{"compound": "CdMnSe2", "space_group": "Cm", "system": "+2.25% uniaxial strain along [001]", "method": "r2SCAN", "computed E_g [eV]": 1.5}
{"compound": "LaMnAg2", "space_group": "P4/mmm", "method": "LDA (VWN)", "computed E_g [eV]": 0.0}
{"compound": "MoFe", "space_group": "#67", "method": "LDA", "computed E_g [eV]": 0.0}
{"compound": "In3GaP2As2", "space_group": "#115", "system": "+3% [100]/[001] shear strain", "method": "PBE", "remark": "doubtful: the gap is so narrow that the bands may be crossed or inverted", "computed E_g [eV]": 0.0}
{"compound": "SiO2", "space_group": "#15", "system": "under uniaxial strain of -2.25% in the [100] direction, other dimensions fixed", "method": "HSE06@PBE", "computed E_g [eV]": 7.7, "expt.": "unstrained SiO2 (amorphous): band gap = 8.8 eV (photoconductivity threshold taken as the gap)"}
{"compound": "Pb2SeTe", "space_group": "R-3m", "system": "-0.5% biaxial strain in the (0001) plane", "method": "PBEsol0", "computed E_g [eV]": 1.4, "expt.": "unstrained PbSe0.5Te0.5 (alloy, Fm-3m): band gap = 0.3 eV (300 K, optical gap)"}
{"compound": "Sn4S5Se3", "space_group": "Pm", "system": "Pm order with 46% unlike pairs", "method": "HSEsol", "computed E_g [eV]": 1.3, "expt.": "SnS1.25Se0.75 (alloy, P-3m1): optical gap = 1.71 eV (300 K, piezoreflectance)"}
{"compound": "Sr2ZnH6", "space_group": "I4/mmm", "method": "HSE06", "computed E_g [eV]": 2.3}
{"compound": "YGaAlN3", "space_group": "Cm", "system": "+4.5% shear strain between [001] and [100]", "method": "PBEsol", "computed E_g [eV]": 2.2}
{"compound": "CdZn2O3", "space_group": "#156", "method": "PBE0@PBE", "computed E_g [eV]": 2.1}
{"compound": "Si8CGe7", "space_group": "C2", "method": "HSE06@PBE", "computed E_g [eV]": 0.9}
{"compound": "AlInGa2S6", "space_group": "#146", "system": "+5.4% [0001]/[1-100] shear strain", "method": "GW (G0W0@PBE)", "remark": "doubtful: the step to a band edge, which was taken from another method's bands, may not hold here", "computed E_g [eV]": 1.8}